With hybrid DFT (HSE06), we obtain for InGaAlSb3 (space group C2221) a calculated minimum direct band gap of 1.008 eV. With DFT (r2SCAN), we obtain for CuAgZnSiTe4 (space group I-4) a formation energy of -0.2 eV atom⁻¹. Calculations on InSb with r2SCAN-L yield a calculated band gap E_g of 0.0 eV. When InSb (F-43m) is measured, the band gap is 0.16 eV. Calculations on TiSTe (space group P-6m2) with rVV10 yield a volume of 23 Å^3/atom.